A neutral Ca-on-Ru antisite in CaLa2RuO6 (P21/c) (40-atom cell) was studied in BEEF-vdW, where its net spin moment of the cell equals 7.999 μB and its largest spin moment on one atom equals 1.864 μB.
Within DFT-r2SCAN, nickel monosilicide (NiSi) (Pmmn, no. 59) is found to have an elastic Debye temperature of 536.4 K. In the lab, NiSi (Pnma) shows a Debye temperature of 497 K (single crystal, calorimetric, T^3 term of the low-temperature specific heat).
Within DFT-r2SCAN, Cu4 Y1 (I4/mmm, no. 139) is found to have a lattice constant a of 5.815 Å, a lattice constant c of 4.500 Å, a density of 7.488 g/cm³, a mean distance to the nearest neighbour of 2.407 Å and a shortest distance between two atoms of 2.294 Å.
Hf3 S2 Se6 Zr1 (Cm, no. 8) was studied in HSE06+D3(BJ), where its calculated widest gap near the Fermi level equals 1.180 eV and its calculated gap between filled and empty levels equals 1.180 eV.